Calculated properties

Within SevenNet-l3i5+D3(BJ) (machine-learned potential), wurtzite CdS [P63mc] (+2% biaxial strain in the (10-10) plane) is found to have a volume of 25.6 Å³/atom. Experiment gives unstrained CdS (P63mc) a volume of 25.12 Å³/atom (diffraction).
AsGePZn [R3m] was studied in PET-OMAD-S (machine-learned potential), where its volume equals 21.2 Å³/atom.
intermetallic AgInBi [Imm2] (-1% uniaxial deformation along [010]) was studied in r2SCAN, where its volume equals 25.1 Å³/atom.
monoclinic dicopper tin trisulfide (-2.4% uniaxial deformation along [010]) was studied in r2SCAN, where its volume equals 19.8 Å³/atom. Experiment gives unstrained Cu2SnS3 (Cc) a volume of 20.06 Å³/atom (293 K, diffraction).